DFT results

Crystal  Space group  System  Functional  Remark  Result  lab value
Zn4Te3Se  P-43m  F on Se's site, in the growth that favours it most  r²SCAN+rVV10 with HSE06 band edges  -  formation energy (charge +1, Fermi level at VBM) 0.56 eV; formation energy (charge 0, Fermi level at VBM) 2.48 eV; formation energy (charge -1, Fermi level at VBM) 3.31 eV  -
CuAlTeSe  Cc, No. 9  Si incorporated on the Al sublattice (SiAl), in the growth that favours it most  r²SCAN with HSE06 band edges  -  formation energy (charge +1, Fermi level at VBM) 0.08 eV; formation energy (charge 0, Fermi level at VBM) 1.51 eV; formation energy (charge -1, Fermi level at VBM) 2.98 eV; formation energy (charge -2, Fermi level at VBM) 5.48 eV; formation energy (charge -3, Fermi level at VBM) 7.98 eV  -
CaYRhPd  F-43m, No. 216  neutral Y vacancy (VY), Y-rich  DFT-r2SCAN  -  ΔEf without atomic relaxation 4.04 eV; total magnetic moment change ΔM 0.0 Bohr magnetons  -
CuPt-ordered GaAlAs2  R3m  Eu on Ga's site  DFT-HSE06  -  charge-state transition level (0/−1) referenced to the VBM 0.82 eV; charge-state transition level (0/−1) under the CBM 0.90 eV  -
zinc-blende GaP  F-43m  Ga vacancy  DFT-HSE06  further charges may be stable  luminescence band width at 300 K for capture of an electron by the defect with charge -2 0.27 eV  -
scheelite-type LuVO4  I41/a  (112) surface, ending in O over 2 O, from the bulk band edges  DFT-HSE06  -  electron affinity (EA) 4.3 eV  -
β-La2WO6  P2_12_12_1, No. 19  O vacancy (VO), site 4a at 0.17 0.3 0.25  r²SCAN with HSE06 band edges  further charges may be stable  number of unpaired electrons (q = +2) 0.00; number of unpaired electrons (q = +1) 1; number of unpaired electrons (q = 0) 0.00  -
strontium zirconate (SrZrO3)  Cmcm, No. 63  -  DFT-r2SCAN  -  average volume per atom 14 Å³/atom  SrZrO3 (Pnma): volume 13.79 Å³/atom (diffraction)
AgAlGe2O6  C2/c, No. 15  Ga incorporated on the Ge sublattice (GaGe)  DFT-HSE06  further charges may be stable  charge-state transition level (0/−1) referenced to the VBM 0.64 eV; charge-state transition level (0/−1) under the CBM 2.60 eV  -
1T-hafnium disulfide  P-3m1, No. 164  P incorporated on the S sublattice (PS)  r²SCAN+rVV10 with HSE06 band edges  -  zero-phonon energy for electron capture at a centre of charge 0 1.27 eV; Franck-Condon shift dFC for capture of an electron by a center of charge 0 0.50 eV; average phonon energy for electron capture in charge state 0 25 meV; lower limit of the Huang-Rhys parameter for electron capture at q = 0 20.1; classical energy barrier to non-radiative electron capture by the defect in charge state 0 0.30 eV; vertical emission energy for radiative electron capture by the 0 state 0.77 eV  -
Y6OsI10  P-1, No. 2  (010) slab, top layer I, then I and YI, from the bulk band edges  DFT-HSE06  -  E_vac − E_VBM 4.4 eV  -
NpBe13  Fm-3c, No. 226  (100) slab, top layer half a layer of Np, then 2 Be  DFT-r2SCAN  -  direction-averaged surface stress (tensile positive) 1.8 N/m  -
hcp Hf  P63/mmc  dilute Se solute  DFT-r2SCAN  it replaces Hf  enthalpy of solution from the pure element -0.35 eV; enthalpy of solution at saturation 2.45 eV; solute relaxation volume -7.4 Å³ per solute atom  -
Sc3GaN  Pm-3m, No. 221  dilute Ba solute  DFT-r2SCAN  it replaces Sc; with a chemical potential of -0.72 eV for the replaced atom  enthalpy of solution from the pure element 3.03 eV  -
Mn0.75Cr0.25Au4  I4/m, No. 87  random alloy  DFT-r2SCAN  -  average volume per atom 17 Å³/atom  -
YFe2B2  I4/mmm, No. 139  (001) slab, top layer half a layer of Y, then B  DFT-r2SCAN  -  direction-averaged surface stress (tensile positive) 0.5 N/m  -
BiCoO(AsO4)  P-1, No. 2  (100) slab, top layer BiO, then O, from the bulk band edges  r²SCAN+U  -  E_vac − E_VBM 5.6 eV  -
Ti3RuO8  Immm  neutral O vacancy, site 8m at 0.24 0 0.2, O-rich  DFT-r2SCAN  -  energy of formation 3.7 eV  -
ε-FeSi-type nickel monosilicide  -  (110) slab, top layer Si, then NiSi  DFT-r2SCAN  -  outward relaxation of surface Si atoms relative to the slab center -0.03 angstrom  -
molybdenum sulfide selenide (MoSeS)  P-3m1, No. 164  S vacancy (VS)  DD-RSH-CAM  -  charge-state transition level (0/−1) referenced to the VBM 0.84 eV; charge-state transition level (0/−1) under the CBM 0.44 eV  -
ε-ditungsten carbide  -  (0001) slab, top layer half a layer of C, then 3 W  DFT-r2SCAN  -  outward relaxation of surface C atoms relative to the slab center -0.17 angstrom  -
Co3Pt5  Cmmm  (221) surface, ending in Co3Pt5 over Co3Pt5  DFT-r2SCAN  -  direction-averaged surface stress (tensile positive) 3.0 N/m  -
BN  F-43m  Si on B's site next to a vacancy of B  DFT-r2SCAN  -  minimum computed energy of the pair at 3.61 Å relative to the pair at its shortest separation (total charge -2) 0.80 eV  -
Ba3In2P4  C2/c, No. 15  (101) slab, top layer In, then P, from the bulk band edges  r²SCAN+rVV10  -  electron affinity (EA) 2.2 eV  -